DFT results

* Ag2ZnGeTe4 (I-4): r²SCAN computed Eg^dir 0.41 eV
* PbSO3 (Pnma): r²SCAN volume per atom 14.8 A^3/atom; vs observed: PbSO3 (P21/m): volume 14.77 Å³/atom (diffraction)
* Sm5Tl2 (C2/c): r²SCAN volume per atom 30.3 A^3/atom
* NdPt3B (P4mm): r²SCAN volume per atom 16.4 A^3/atom; vs observed: volume 16.06 Å³/atom (diffraction)